{"compound": "Heusler MnFe2Si", "system": "(001) in-plane biaxial strain of -2%", "method": "HSE06", "magnetization M [μB per atom]": 0.75, "lab value": "unstrained MnFe2Si (Fm-3m): saturation moment per atom = 0.4625 μB (2 K, spontaneous magnetization)"}
{"compound": "AgCuF6", "space_group": "No. 149", "system": "+3.6% shear deformation between [1-100] and [0001]", "method": "r2SCAN", "589 nm reflectivity [%]": 39.26, "real part of the complex refractive index at 589 nm": 1.785, "k (589 nm)": 2.000, "real part of the complex refractive index at 193 nm": 0.781, "k (193 nm)": 0.195}